Al2Pd [Pnma], Ge dopant on an Al site (GeAl) (10-fold site), 1 in 16 by r²SCAN => average DOS within approximately ±0.4 eV of the Fermi level 0.225 states/eV per atom
Al5RuTaTi [P4/mmm] by GGA-PBEsol => average DOS within approximately ±0.4 eV of the Fermi level 0.637 states/eV per atom
AsNSr2Zn [P21/m] by GGA-PBEsol => average distance between As and its 2 nearest neighbours 2.444 Å
(010) Co6Ga5Hf surface [Cmmm], 6.1 Å film by HISS => average DOS within approximately ±0.2 eV of the Fermi level 0.194 states/eV per atom, spin polarization around the Fermi energy -8.70 %, maximum atom-resolved spin moment 1.893 Bohr magnetons
Al7Co3Ni2Pt2 [P2/m] by r²SCAN => average distance between Ni and its 8 nearest neighbours 2.505 Å, average distance between Co and its 8 nearest neighbours 2.499 Å
ordered Cs1.5K0.5AgSb [Pm], neutral vacant Sb site (VSb) (9-fold site), 32-atom cell by r²SCAN => total spin magnetic moment of the cell 1 Bohr magnetons, maximum atom-resolved spin moment 0.059 Bohr magnetons
In2Ga5GeP2As6 [Amm2], far pair by r²SCAN (remark: doubtful) => binding energy Eb of the defect pair (negative for attraction) -0.026 eV
Mo3S5Te3Zr [P3m1], As dopant on a S site (AsS) (site 4 of 5), 1 in 20 by HSEsol (remark: doubtful: the run may have ended in a false, metastable or unconverged electronic or spin state) => total spin magnetic moment of the cell 0.766 Bohr magnetons, maximum atom-resolved spin moment 0.125 Bohr magnetons
B4Co4MgSc [P4/mmm], neutral Co-on-B antisite (CoB) (site 2 of 2), 40-atom cell, from the pure elements by r²SCAN => defect formation energy 2.7 eV
LaYS3 [P21/m] by HSE => heat of formation -2.4 eV per atom
Hf3N4 [R-3m] by HSE03 => calculated Eg^dir 2.330 eV [lab value: Hf3N4 (I-43d): band gap 1.8 eV (at an unstated temperature, by x-ray absorption and emission)]
As3Ir [Im-3], Sb dopant on an As site (SbAs), 1 in 24 by HSE => substitutional energy 0.5 eV
GeSi4Sn [P3m1] by r2SCAN+SOC => average DOS within approximately ±0.4 eV of the Fermi level 0.068 states/eV per atom
AsIn7Sb6 [Cm], Cd dopant on an In site (CdIn) (site 7 of 7), 1 in 21 by r²SCAN => substitutional energy 0.7 eV
stibioclaudetite (AsO3Sb) by M08-HX => calculated maximum gap around the Fermi energy 7.134 eV, calculated gap between the highest occupied and lowest unoccupied levels 7.134 eV
Nb5Ta2, (0001) slab, about 13 Å thick ({111} on the underlying cubic axes) by r²SCAN => work function φ 3.8 eV